Simulation summary

| compound | space group | case | theory | remark | result | measured |
|---|---|---|---|---|---|---|
| alpha-cristobalite-like CO2 | - | (1 0 0) face, 4.1 Å slab | HSE06@PBE | - | electron affinity χ 2.6 eV | - |
| ordered Ge0.5Si2.5N4 | Pm | substitutional O on the N site (ON) (site 1 of 8), doped with 12.5% oxygen | DFT-PBE | - | net magnetic moment of the simulation cell (spin only) 1 μ_B; largest on-site spin moment 0.326 μ_B | - |
| ZnWO4 | P2/c | (010) surface, 11.6 Å film | HSE06@PBE | - | electron affinity χ 3.7 eV | - |
| LiLaGa6 intermetallic | P4/mmm | - | DFT-PBE | - | mean density of states in a window of roughly ±0.4 eV centred on EF 0.394 states/eV per atom | - |
| L12 PtNi3 | Pm-3m | - | DFT-PBEsol | - | V/N 12 Å³ per atom | - |
| TaWS2Se2 | P3m1 | neutral Ta vacancy (VTa), relative to the pure elements, supercell of 24 atoms | DFT (LDA) | doubtful: it includes the strain energy of another functional's geometry | formation energy E_f 4.6 eV | - |
| yttrium scandium indium nitride (YScInN3) | Imm2 | (0 1 0) face, 9.4 Å slab | DFT-r2SCAN | - | calculated electronic band gap 1.7 eV | - |
| sodium ruthenium oxide (Na2RuO3) | C2/m | - | DFT-PBEsol | - | mean density of states in a window of roughly ±0.4 eV centred on EF 0.430 states/eV per atom; spin polarization P close to the Fermi level -51.36 %; largest on-site spin moment 1.099 μ_B | - |
| Sb | - | (0001) thin film, thickness: approx. 15 Å | DFT-PBEsol | - | unit-cell edge length a 4.324 angstrom; average nearest-neighbor distance 2.924 angstrom; vertical height h between the lowest and highest atoms 12.65 angstrom | - |
| In2AlP2As | P3m1 | (11-20) face, 4.2 Å slab | r2SCAN+D3(BJ) | - | ionization energy 5.7 eV | - |
| Ga3Al3As5Sb | P3m1 | substitutional Si on the Ga site (SiGa) (site 2 of 3), doped with 16.7% silicon | DFT-PBE | - | unit-cell edge length a 4.147 angstrom; c-axis length 19.97 angstrom; average distance from the dopant site to its 4 nearest neighbors 2.451 angstrom; relative change in volume per atom -0.175 % | - |
| scandium indium nitride (Sc4In3N7) | C2/m | - | DFT-PBE | - | unit-cell edge length a 5.641 angstrom; lattice constant b 3.257 angstrom; c-axis length 18.64 angstrom | - |
| LiPtAl2 | Fm-3m | neutral Al-on-Pt antisite, 32-atom cell | DFT-r2SCAN | - | mean density of states in a window of roughly ±0.4 eV centred on EF 0.179 states/eV per atom | - |
| ordered Ge0.5Si0.5O2 | P21/c | (0 1 0) face, 6.6 Å slab | MACE-MPA-0 (machine-learned potential) | - | surface energy σ 1.0 J/m² | - |
| Ti2HfCN2 | I4/mmm | neutral H interstitial defect (H_i), relative to the pure elements, supercell of 30 atoms | SCAN | doubtful: it includes the strain energy of another functional's geometry | formation energy E_f 1.6 eV | - |
| ordered Sn0.5Ge0.5S0.5Se0.5 | P21/m | free-standing 2D crystal, 2 monolayers | PBE0@PBE | - | electron affinity χ 3.3 eV | - |
| xenotime YPO4 | I41/amd | substitutional N on the O site (NO), site fraction 1/24 | HSE06@PBE | - | calculated largest Eg near the Fermi energy 4.367 eV; calculated gap between the highest occupied and lowest unoccupied levels 2.401 eV; net magnetic moment of the simulation cell (spin only) 1 μ_B; largest on-site spin moment 0.272 μ_B | undoped YPO4 (I41/amd): optical gap 8.55 eV (powder, 7 K, exciton peak in VUV luminescence excitation spectrum) |
| MgZn3O4 | P3m1 | (11-20) surface, 4.9 Å film | HSE06@PBE | - | calculated electronic band gap 3.7 eV | Mg0.25Zn0.75O (alloy, wurtzite, P63mc): band gap 3.8 eV (film, 300 K, optical absorption) |
| ordered SnSi1.5Ge0.5C2 | Cm | neutral Sn-on-Si antisite defect (SnSi) (next to 3 C), relative to the pure elements, supercell of 30 atoms | PET-OMat-S (machine-learned potential) | - | formation energy E_f 0.4 eV | - |
| argutite (GeO2) | - | (0 0 1) face, 4.4 Å slab | DFT-PBEsol | doubtful: it includes the strain energy of another functional's geometry | surface energy σ 2.6 J/m² | - |
| alpha-GeSe | Pnma | - | PBE0@PBE | - | calculated direct band gap 2.050 eV | smallest direct gap 1.15 eV (single crystal, room-temperature absorption) |
| Co2FeSi | Fm-3m | Ge substituting for Si, 25% Ge | DFT (LDA) | doubtful | mean density of states in a window of roughly ±0.4 eV centred on EF 0.669 states/eV per atom; spin polarization P close to the Fermi level -41.34 % | - |
| MgCdZn2Sn2O8 | C2/m | - | HSE06@PBE | - | calculated electronic band gap 2.1 eV | - |
| AsPTe3 | C2/m | sheet, 1 layer | HSE06@PBE | - | calculated electronic band gap 0.7 eV | - |